Calculated properties

1. MgSn2GeO4 (Pm, no. 6): rVV10 lattice constant a 5.941 Å, lattice constant b 3.985 Å, lattice constant c 6.136 Å, density 4.714 g/cm³, mean distance to the nearest neighbour 2.067 Å, β of the conventional cell 105.0 °
2. (101) collapsed tetragonal CaFe2As2 surface, 7.3 Å film: DFT-PBEsol (remark: doubtful) mean distance to the nearest neighbour 2.395 Å, distance between the film's outermost nuclei 6.458 Å, shortest distance between two atoms 2.225 Å
3. tetragonal Zn2TiO4, Al replacing Zn (4-fold site), 1 in 8: DFT-PBE lattice constant a 6.042 Å, lattice constant c 8.476 Å, mean distance from the doped site to its 4 nearest neighbours 1.828 Å, change in volume per atom -1.416 %
4. BP (P6_3/mmc, no. 194), isolated sheet, 2 layers: vdW-DF-C09 mean electron mass 0.05 m_e
5. Hf2TiCN2 (P3m1, no. 156), Cl replacing C, 1 in 4: DFT-r2SCAN density of states within about 0.4 eV of the Fermi level 0.325 states/eV per atom
6. (11-20) SnSi2Ge3 surface (P3m1, no. 156), 8.0 Å film, hydrogen-capped: DFT-HSE06 calculated smallest direct gap 1.750 eV
7. (10-10) Al6As5P surface (P31m, no. 157), 18.1 Å film: r²SCAN+D3(BJ)-ATM calculated smallest direct gap 2.010 eV
8. (100) orthorhombic MgSiN2 surface (Pna2_1, no. 33), 13.3 Å film: PW91 calculated band gap 2.18 eV; vs experiment: bulk MgSiN2 (wurtzite-type superstructure, orthorhombic, Pna21): band gap = 5.6 eV (powder, X-ray absorption and emission spectroscopy)
9. HfZrO4 (Cmmm), (100) surface, 13.8 Å film: DFT-PBE surface energy 0.88 J/m2
10. WHfSe4 (Cm): rev-vdW-DF2 energy of formation -0.77 eV/atom
11. (010) MgCd4STe4 surface (Cm, no. 8), 6.9 Å film: DFT (LDA) calculated smallest direct gap 1.750 eV
12. NbBi (I4_1md, no. 109): PW91 volume 23.5 Å³/atom
13. Pt2Pd2Se4Te3S, isolated sheet: PBE0@PBE calculated band gap 2.73 eV
14. GeSiO4 (P2_12_12, no. 18): DFT-PBE volume 8.7 Å³/atom
15. BaSr2Cl6 (P-6): DFT-PBEsol calculated band gap 4.42 eV
16. (11-20) MgZnO2 surface (P3m1, no. 156), 4.9 Å film: DFT-HSE06 calculated band gap 3.81 eV; vs experiment: MgZnO2 (alloy, P63mc): band gap = 4.5 eV (film)